Calculated properties

Zr2C (P-31m); r²SCAN+SOC; energy of formation: -0.65 eV/atom
Mo2Ag2Cu (I4mm); DFT-r2SCAN (remark: without LO-TO splitting); top optical phonon: 223 cm-1
CaAuZn$_2$Si (#107), -3.6% uniaxial strain along [100]; DFT-r2SCAN; density of states within about 0.2 eV of the Fermi level: 0.315 states/eV per atom; energy relative to the unstrained cell: 8.928 meV/atom; uniaxial stress, positive in tension: -3.729 GPa
Heusler NbCo$_2$Al, -0.8% biaxial strain in the (001) plane; WC; calculated band gap: 0.00 eV
NbPt (Pmma), +5.4% shear strain between [010] and [001]; rSCAN; density of states within about 0.2 eV of the Fermi level: 0.851 states/eV per atom; mean Fermi velocity: 4.112 10⁵ m/s
BiTeF (P3m1); DD-r²SCANH+SOC; calculated band gap: 0.78 eV
YNiCdSi$_2$ (#119); optB86b-vdW; volume: 17.2 Å³/atom
InScSeTe2 (R-3m); r²SCAN+rVV10; density: 5.670 g/cm³; mean distance to the nearest neighbour: 2.840 Å; lattice constant a: 4.086 Å; lattice constant c: 60.04 Å; mean distance from the In site to its 6 nearest neighbours: 2.913 Å
Lu$_2$BiSbO$_6$ (#146); DFT-r2SCAN; lowest optical phonon at the zone centre (negative if imaginary): 44.91 cm⁻¹; mean electronic relative permittivity: 4.058; long-wavelength refractive index (mean over directions): 2.014; birefringence (extraordinary less ordinary index): -0.052
Sc3Zn2Ga (P-3m1); AM05 (remark: doubtful: it includes the strain energy of another functional's geometry); energy of formation: -0.47 eV/atom
Mg$_2$CoSn (#194); DFT-HSE06; calculated band gap: 0.00 eV
Rh3Sn (Pm-3m); WC; lowest optical phonon at the zone centre (negative if imaginary): 123.1 cm⁻¹
Si-III, -1% biaxial strain in the (001) plane; DFT-r2SCAN; volume: 18.0 Å³/atom; vs experimental value: unstrained Si (Ia-3): volume = 18.26 Å³/atom (diffraction)
In$_6$AlP$_5$As$_2$ (#160); DFT-r2SCAN; hole mass (harmonic mean over directions): 0.206 m_e
PtS$_2$O$_8$ (#12); r²SCAN+D3(BJ) (remark: doubtful: it relaxed to a cell whose proportions differ from the given one's by over 8%); volume: 13.1 Å³/atom
ordered ScNiGe$_{0.5}$Si$_{0.5}$ (#187), on the lattice of Nd2Ni2GeSi; mBEEF; calculated band gap: 0.00 eV